Simulation summary

## Co8P8Te5Se3 (P1), -3% biaxial strain in the (001) plane
GW (G0W0@PBEsol) results
calculated E_g: 0.8 eV

## MoSi3C4 (Pmm2), Pmm2 order
DFT-PBEsol results
calculated E_g: 0.0 eV

## hafnium indium carbide MAX phase (P6_3/mmc), -3% uniaxial strain along [1-100], other dimensions held
DFT-PBEsol results
DOS within ~0.2 eV of E_F: 0.250 states/eV per atom
E_strain: 15.30 meV atom⁻¹
uniaxial stress σ (positive in tension): -9.633 GPa

## SrAg2GeS2Se2 (P2_12_12)
DFT-r2SCAN results
electron effective mass m*: 0.24 m₀

## W2FeB2 (P4/mbm)
SevenNet-0 (machine-learned potential) results
formation energy from the elements: -0.5 eV per atom

## Na2AgAsS4 (I-4)
DFT-PBEsol results
formation energy from the elements: -0.5 eV per atom

## ordered Mg1.5Zn1.5P2 (P-43m)
DFT (LDA) results
calculated E_g: 0.7 eV

## MgCd4S3Te2 (R3m), +1.5% uniaxial strain along [0001]
DFT-HSE06 results
average transverse strain: -0.440 %

## In4AlAs2Sb3 (Imm2)
DFT-HSE06 results
calculated E_g^dir: 0.466 eV

## La2CoSn (Pnma)
MACE-MPA-0 (machine-learned potential) results
cell volume per atom: 28 Å^3/atom

## cuprous oxide (Imma)
DFT-PBEsol results
cell volume per atom: 13 Å^3/atom
lab value: Cu2O (Pn-3m): volume 12.96 Å³/atom (diffraction)

## Co4Al3Ge (P4/mmm), at 10 GPa
HSEsol results
cell volume per atom: 11 Å^3/atom

## TaWS2Te2 (P3m1), -1.2% biaxial strain in the (0001) plane
r2SCAN+D3(BJ) results
E_strain: 2.832 meV atom⁻¹
average in-plane stress (tensile positive): -1.912 GPa

## AgLiCdSiS4 (I-4)
MACE-MPA-0 (machine-learned potential) results
bulk modulus B_0: 45 GPa

## Sn3Cl4Br2 (P-3m1)
GLLB-SC results
directionally averaged hole effective mass (harmonic mean): 1.977 m₀

## Sn2GeSSe5 (P3m1)
mBEEF results
electron effective mass m*: 0.47 m₀